Simulation summary

Compound	Symmetry	Case	Functional	Remark	Result	experimental value
CoBr$_{2}$	-	two-dimensional structure	DFT-PBEsol	-	mean distance to the nearest neighbour 2.529 Å; height between the outermost atoms 2.861 Å; lattice constant a 3.612 Å; mean distance from the Br site to its 3 nearest neighbours 2.529 Å	-
W$_{2}$MoSi$_{6}$	C222	under biaxial strain of -3% in the (010) plane	PET-OMAD-S (machine-learned potential)	without LO-TO splitting	highest zone-center phonon 459 cm⁻¹	-
Y$_{2}$Bi$_{2}$AsCl	P3m1	-	PET-MAD-S 1.6 (machine-learned potential)	doubtful: it includes the strain energy of another functional's geometry	formation energy -0.8 eV per atom	-
Fe$_{5}$Ni	R$\bar{3}$m	under biaxial strain of -0.8% in the (11$\bar{2}$0) plane	MEAM (force field)	-	energy relative to the unstrained cell 0.822 meV/atom; mean in-plane stress, positive in tension -1.252 GPa	-
Al$_{3}$PAs$_{2}$	P3m1	-	r2SCAN+D3(BJ)	-	formation energy -0.6 eV per atom	-
SiC$_{2}$	P$\bar{3}$m1	ε$_{biax}$ = +1% in the (0001) plane, all other strains zero	non-SCC DFTB (tight binding)	without LO-TO splitting	highest zone-center phonon 1146 cm⁻¹	-
Na$_{4}$PNI$_{2}$	P3m1	-	DFT-PBE	-	volume 27 Å³ per atom	-
PbSiCSn	Pmn21	-	DFT-r2SCAN	doubtful: it includes the strain energy of another functional's geometry	formation energy 0.3 eV per atom	-
ScAl$_{5}$N$_{6}$	R3	under biaxial strain of +1% in the (11$\bar{2}$0) plane	DFT (LDA)	-	electron effective mass 0.84 electron masses	-
ScAg$_{2}$	I4/mmm	-	DFT-r2SCAN	-	density of states within about 0.2 eV of the Fermi level 0.377 states/eV per atom; mean Fermi velocity 5.491 10⁵ m/s	-
rutile TiO$_{2}$	P4$_{2}$/mnm	uniaxially strained by -2% along [001]	Buckingham (force field)	without LO-TO splitting	highest zone-center phonon 873 cm⁻¹	unstrained TiO2 (rutile, P42/mnm): highest zone-centre phonon = 826 cm⁻¹ (single crystal, B2g mode)
PbSnO$_{3}$	Amm2	-	PET-MAD-S 1.6 (machine-learned potential)	-	volume 14 Å³ per atom	PbSnO3 (Fd-3m): volume = 15.39 Å³/atom (diffraction)
Pt$_{5}$Ni$_{3}$Ge$_{2}$Si$_{6}$	Pm	-	PET-OMat-S (machine-learned potential)	-	bulk modulus 159 GPa	-
SnGeSi4	P3m1	+1.5% uniaxial strain along [1-100]	DFT (LDA)	-	volume 22 Å³ per atom	-
Pb$_{2}$CGe	Cm	-	DFT-PBEsol	-	lattice constant a 13.88 Å; lattice constant b 3.622 Å; lattice constant c 11.47 Å; density 8.732 g/cm³; mean distance to the nearest neighbour 2.421 Å; β of the conventional cell 98.92 °	-
PtPd$_{4}$CoSi$_{3}$	Pm	+4.5% shear deformation between [001] and [010]	DFT-PBEsol	-	mean distance to the nearest neighbour 2.405 Å; shortest distance from Pt to its first shell of neighbours 2.532 Å; longest distance from Pt to its first shell of neighbours 2.884 Å	-